| formula | space group | system | method | remark | result | lab value |
|---|---|---|---|---|---|---|
| wurtzite MgTe | P63mc | neutral Li interstitial, 36-atom cell | HSE06 | - | computed largest gap near E_F 2.733 eV; computed energy of the lowest unoccupied state relative to the highest occupied state 0.000 eV; maximum local spin moment 0.042 μ_B | undoped MgTe (β, wurtzite, P63mc): band gap = 3.49 eV (direct) |
| ordered AlP0.75As0.25 | R3m, No. 160 | - | HSEsol | - | computed largest gap near E_F 1.952 eV; computed energy of the lowest unoccupied state relative to the highest occupied state 1.952 eV | - |
| Cd3S2Se | P3m1, No. 156 | neutral sulfur-on-selenium antisite defect, 24 atoms/cell | HSE06@PBE | - | computed largest gap near E_F 1.556 eV; computed energy of the lowest unoccupied state relative to the highest occupied state 1.556 eV | - |
| CuAu-ordered Ga0.5Al0.5N | - | - | PBE0 | - | computed largest gap near E_F 4.904 eV; computed energy of the lowest unoccupied state relative to the highest occupied state 4.904 eV | - |
| BaSrNiWO6 | F-43m, No. 216 | lanthanum incorporated on the barium sublattice, 1 out of 4 | r²SCAN | - | computed largest gap near E_F 2.006 eV; computed energy of the lowest unoccupied state relative to the highest occupied state 0.000 eV | - |
| CuAu-ordered In0.5Ga0.5P | - | neutral phosphorus-on-indium antisite defect, 32 atoms/cell | r²SCAN | - | computed largest gap near E_F 0.661 eV; computed energy of the lowest unoccupied state relative to the highest occupied state 0.177 eV | undoped In0.5Ga0.5P (alloy, F-43m): band gap = 1.9 eV (295 K) |
| YScInN3 | P3m1, No. 156 | neutral interstitial nitrogen, 24 atoms/cell | PBE | - | computed largest gap near E_F 0.282 eV; computed energy of the lowest unoccupied state relative to the highest occupied state 0.000 eV | - |
| In6P5As | C222, No. 21 | neutral indium-site vacancy (next to 4 P), 24 atoms/cell | PBEsol0 | doubtful: a missing or small moment may come from starting with too little spin, or none | computed largest gap near E_F 0.856 eV; computed energy of the lowest unoccupied state relative to the highest occupied state 0.000 eV; total spin magnetic moment of the cell 0.000 μ_B; maximum local spin moment 0.000 μ_B | - |
| Cd3Mg3SSe5 | P3m1, No. 156 | chlorine incorporated on the selenium sublattice (site 2 of 5), 1 out of 20 | PBE | - | computed largest gap near E_F 1.160 eV; computed energy of the lowest unoccupied state relative to the highest occupied state 0.000 eV | - |
| Li6Cl5Br | P2/m, No. 10 | neutral lithium-site vacancy (site 4 of 4), 24 atoms/cell | PBE+D3(BJ) | - | computed largest gap near E_F 6.156 eV; computed energy of the lowest unoccupied state relative to the highest occupied state 0.000 eV | - |
| InGaZnO4 | R3m, No. 160 | neutral oxygen-site vacancy (next to 3 Ga), 28 atoms/cell | PBE | - | computed largest gap near E_F 1.261 eV; computed energy of the lowest unoccupied state relative to the highest occupied state 1.261 eV | undoped InGaZnO4 (R-3m): band gap = 3.27 eV (powder, optical gap) |
| ZrTiSn2S8 | P3m1, No. 156 | - | HSEsol | - | computed largest gap near E_F 1.078 eV; computed energy of the lowest unoccupied state relative to the highest occupied state 1.078 eV | - |
| ordered Ge1.5Si1.5N4 | P-6, No. 174 | - | r²SCAN | - | computed largest gap near E_F 3.999 eV; computed energy of the lowest unoccupied state relative to the highest occupied state 3.999 eV | - |
| ordered AlP0.5As0.5 | R3m, No. 160 | neutral interstitial phosphorus, -1% equibiaxial strain in (0001) ∥ cubic {111}, supercell size: 28 atoms | rSCAN | - | computed largest gap near E_F 0.727 eV; computed energy of the lowest unoccupied state relative to the highest occupied state 0.000 eV | - |
| K3NbO8 | I-42m | - | HSE06@PBE | - | computed largest gap near E_F 5.158 eV; computed energy of the lowest unoccupied state relative to the highest occupied state 5.158 eV | - |
| ordered MoSe0.5Te1.5 | P-6m2, No. 187 | - | vdW-DF | - | computed largest gap near E_F 0.326 eV; computed energy of the lowest unoccupied state relative to the highest occupied state 0.326 eV | - |
| MoSSe | P-6m2, No. 187 | antimony incorporated on the molybdenum sublattice (next to 6 S), 1 out of 8 | HSEsol | - | computed largest gap near E_F 0.340 eV; computed energy of the lowest unoccupied state relative to the highest occupied state 0.000 eV | MoSSe (P3m1): optical gap = 1.78 eV (film, 1 layer, 0 K, photoluminescence of the neutral exciton) |
| ordered GeAs0.5P0.5 | - | 2D sheet | HSE03 | - | computed largest gap near E_F 2.020 eV; computed energy of the lowest unoccupied state relative to the highest occupied state 2.020 eV | - |
| ordered Sn0.5Si0.5O2 | P21, No. 4 | - | PBEsol | - | computed largest gap near E_F 2.420 eV; computed energy of the lowest unoccupied state relative to the highest occupied state 2.420 eV | - |
| SnBiSbTe4 | R3m, No. 160 | - | r2SCAN+rVV10 | - | computed largest gap near E_F 0.397 eV; computed energy of the lowest unoccupied state relative to the highest occupied state 0.397 eV | - |
| LiAlSe2 | R-3m | neutral Se vacancy, 28-atom cell | HSEsol | - | computed largest gap near E_F 1.768 eV; computed energy of the lowest unoccupied state relative to the highest occupied state 1.768 eV | undoped LiAlSe2 (Pna21): band gap = 3.6 eV (powder, optical band gap) |
| YScAlN3 | P3m1, No. 156 | lead incorporated on the aluminum sublattice, 1 out of 4 | PBEsol | - | computed largest gap near E_F 0.480 eV; computed energy of the lowest unoccupied state relative to the highest occupied state 0.000 eV | - |
| Ga2S2Te | I41md, No. 109 | neutral tellurium-site vacancy, 40 atoms/cell | HSE06@PBE | - | computed largest gap near E_F 1.806 eV; computed energy of the lowest unoccupied state relative to the highest occupied state 1.806 eV | - |
| ScAlO3 | R32 | Zn substituting for Al, 1 in 8 | LAK | - | computed largest gap near E_F 4.908 eV; computed energy of the lowest unoccupied state relative to the highest occupied state 0.000 eV | - |
| α-WO3 | P4/nmm, No. 129 | -1% biaxial strain in the (001) plane | HSE06@PBE | - | computed largest gap near E_F 2.213 eV; computed energy of the lowest unoccupied state relative to the highest occupied state 2.213 eV | unstrained WO3 (P21/c): band gap = 2.7 eV (indirect) |
| Sc2LaAlO6 | R3, No. 146 | - | PBE | - | computed largest gap near E_F 4.194 eV; computed energy of the lowest unoccupied state relative to the highest occupied state 4.194 eV | - |
| wurtzite BN | - | silicon incorporated on the nitrogen sublattice, -0.75% biaxial strain in the (0001) plane, 1/18 doping | PBEsol | - | computed largest gap near E_F 2.583 eV; computed energy of the lowest unoccupied state relative to the highest occupied state 0.000 eV | undoped BN (hexagonal, P63/mmc): band gap = 6.4 eV (approximate) |
| ordered Hf0.5Zr0.5Se2 | - | neutral hafnium-on-zirconium antisite defect in a sheet, 24 atoms/cell | HSE03 | - | computed largest gap near E_F 1.171 eV; computed energy of the lowest unoccupied state relative to the highest occupied state 1.171 eV | - |
| LiO | P-62m, No. 189 | neutral oxygen-site vacancy (site 1 of 2), 36 atoms/cell | r2SCAN0 | - | computed largest gap near E_F 5.776 eV; computed energy of the lowest unoccupied state relative to the highest occupied state 5.776 eV | undoped LiO (P63/mmc): optical gap = 3.0 eV (powder, 295 K, UV/Vis diffuse reflectance) |
| Ag2TaNbO6 | R-3, No. 148 | neutral niobium-on-tantalum antisite defect, 40 atoms/cell | revTPSS | - | computed largest gap near E_F 1.239 eV; computed energy of the lowest unoccupied state relative to the highest occupied state 1.239 eV | - |
| Li2Cu2SeTe | P4mm, No. 99 | bismuth incorporated on the tellurium sublattice, 1 out of 4 | revTPSS | - | computed largest gap near E_F 0.278 eV; computed energy of the lowest unoccupied state relative to the highest occupied state 0.000 eV | - |
| CsAs4F13 | I-4, No. 82 | neutral fluorine-site vacancy (site 2 of 4), 36 atoms/cell | HSE06@PBE | doubtful | computed largest gap near E_F 2.700 eV | - |